Simulation summary

| compound | symmetry | system | experiment | method | theoretical band-gap energy [eV] |
|---|---|---|---|---|---|
| SnSiGe₂O₈ | Imm2 | - | - | TPSS | 1.63 |
| HgZnSe2 | P3m1 | (11-20) surface, 6.2 Å film | - | PBE | 1.66 |
| (010) ordered In₀.₅Ga₀.₅N surface | Pmc2₁ | thickness t = 5.8 Å | In0.5Ga0.5N (alloy, wurtzite, P63mc): band gap = 1.75 eV (film, 295 K, optical absorption) | PBE | 0.99 |
| ordered Ga₁.₅Al₀.₅O₃ | R3 | - | Ga1.5Al0.5O3 (alloy, monoclinic beta, C2/m): band gap = 5.15 eV (film, XPS energy loss onset) | vdW-DF-cx | 3.29 |